Simulation summary

Sr<sub>3</sub>Ga<sub>4</sub>Si<sub>2</sub> (C2/m, no. 12) by r2SCAN => K<sub>0</sub> 55 GPa
Mg<sub>4</sub>NiAg<sub>3</sub> (P4/mmm, no. 123) by r2SCAN => K<sub>0</sub> 76 GPa
SrPtGa<sub>3</sub> (I4mm, no. 107) by r2SCAN => K<sub>0</sub> 78 GPa
Sc<sub>2</sub>RuAg<sub>2</sub> (I4/mmm, no. 139) by r2SCAN => K<sub>0</sub> 114 GPa
YNiP (P6<sub>3</sub>/mmc, no. 194) by r2SCAN => K<sub>0</sub> 132 GPa
Cu<sub>10</sub>Sb<sub>3</sub> (P6<sub>3</sub>/m, no. 176) by r2SCAN => K<sub>0</sub> 115 GPa
CaIrGaSn (Cmc2<sub>1</sub>, no. 36) by r2SCAN => K<sub>0</sub> 78 GPa
LaMnN<sub>2</sub> (P1, no. 1) by r2SCAN => K<sub>0</sub> 125 GPa
CaAgBi (P6<sub>3</sub>mc, no. 186) by r2SCAN+rVV10 => K<sub>0</sub> 52 GPa
KInS<sub>2</sub> (C2/c, no. 15) by r2SCAN+rVV10 => K<sub>0</sub> 29 GPa
NbV<sub>5</sub>Mo<sub>4</sub> (P4/mmm, no. 123) by r2SCAN => K<sub>0</sub> 220 GPa
ScMgRh<sub>5</sub>P<sub>2</sub> (P4/mmm, no. 123) by r2SCAN => K<sub>0</sub> 181 GPa
Y2MgAl2 (P4/mbm) by r2SCAN => K<sub>0</sub> 61 GPa
CaCuAuGa<sub>2</sub> (I-4m2, no. 119) by r2SCAN => K<sub>0</sub> 78 GPa
CaLaYAg (P4mm) by r2SCAN => K<sub>0</sub> 32 GPa
Y<sub>2</sub>NiAl<sub>4</sub>Si<sub>2</sub> (I4/mmm, no. 139) by r2SCAN => K<sub>0</sub> 101 GPa
Na<sub>2</sub>VO<sub>2</sub>(PO<sub>4</sub>) (P2<sub>1</sub>/c, no. 14) by r2SCAN => K<sub>0</sub> 28 GPa
yttrium oxynitrate (Pcca, no. 54) by r2SCAN+rVV10 => K<sub>0</sub> 66 GPa
La2I5 (P21/m) by r2SCAN+rVV10 => K<sub>0</sub> 20 GPa
hP12-WB2 (P63/mmc) by r2SCAN => K<sub>0</sub> 337 GPa [lab value: bulk modulus 349 GPa (powder, ultrasonic)]
ScVAs (Pnma, no. 62) by r2SCAN => K<sub>0</sub> 116 GPa
BaSr<sub>2</sub>Pt<sub>7</sub>B<sub>2</sub> (R-3m, no. 166) by r2SCAN => K<sub>0</sub> 134 GPa
RhTi3Te6 (R-3) by r2SCAN => K<sub>0</sub> 58 GPa
CuCoF<sub>5</sub> (C2/c, no. 15) by r2SCAN+U => K<sub>0</sub> 36 GPa
C4H4O2 (P-1) by r2SCAN+rVV10 => K<sub>0</sub> 13 GPa
NiIr2Zn3 (Cmmm) by r2SCAN => K<sub>0</sub> 207 GPa
La<sub>2</sub>YRhAl<sub>3</sub>Si<sub>2</sub> (Amm2, no. 38) by r2SCAN => K<sub>0</sub> 85 GPa
Y<sub>2</sub>ScAlO<sub>6</sub> (P2<sub>1</sub>/c, no. 14) by r2SCAN => K<sub>0</sub> 196 GPa
Zr<sub>6</sub>SnTe (Pm-3, no. 200) by r2SCAN => K<sub>0</sub> 107 GPa
Lu<sub>2</sub>Mo<sub>2</sub>C<sub>3</sub> (C2/m, no. 12) by r2SCAN => K<sub>0</sub> 173 GPa
LaInSb<sub>2</sub> (P4/mmm, no. 123) by r2SCAN+rVV10 => K<sub>0</sub> 59 GPa
TmFe2B2 (I4/mmm) by r2SCAN => K<sub>0</sub> 186 GPa